Computed values

Task: estimate the r2SCAN meta-GGA result for Zn<sub>2</sub>Sn<sub>2</sub>AsP<sub>3</sub> (space group C2, no. 5).
Answer: aa component of the lattice thermal conductivity tensor at 300 K (BTE with r2SCAN force constants) 26.87 W m⁻¹ K⁻¹, component of the lattice thermal conductivity tensor along b at 300 K (DFT-r2SCAN, BTE) 25.01 W m⁻¹ K⁻¹, phonon thermal conductivity along the c axis at 300 K from r2SCAN Boltzmann transport calculations 26.13 W m⁻¹ K⁻¹, phonon mean free path at 50% cumulative lattice thermal conductivity at 300 K (BTE, r2SCAN) 525.0 nm, isotope-pure κ<sub>ph</sub> at T = 300 K, averaged over directions (BTE, r2SCAN) 27.81 W m⁻¹ K⁻¹ and 4ph scattering rate Γ<sub>4ph</sub> normalised by the total rate for heat-carrying modes at 300 K (BTE with r2SCAN force constants) 9.9 %
Measurements on ZnSnP1.5As0.5 (alloy, I-42d) find a thermal conductivity of 2.2 W/(m K) (300 K, flash thermal diffusivity).

Q: What does r2SCAN meta-GGA give for Cu<sub>2</sub>ZnIn<sub>2</sub>S<sub>5</sub> (space group Cm, no. 8)?
A: The aa component of the lattice thermal conductivity tensor at 300 K (BTE with r2SCAN force constants) is 7.79 W m⁻¹ K⁻¹, the component of the lattice thermal conductivity tensor along b at 300 K (DFT-r2SCAN, BTE) is 8.81 W m⁻¹ K⁻¹, the phonon thermal conductivity along the c axis at 300 K from r2SCAN Boltzmann transport calculations is 7.58 W m⁻¹ K⁻¹, the phonon mean free path at 50% cumulative lattice thermal conductivity at 300 K (BTE, r2SCAN) is 199.7 nm, the isotope-pure κ<sub>ph</sub> at T = 300 K, averaged over directions (BTE, r2SCAN) is 8.12 W m⁻¹ K⁻¹ and the 4ph scattering rate Γ<sub>4ph</sub> normalised by the total rate for heat-carrying modes at 300 K (BTE with r2SCAN force constants) is 19.0 %.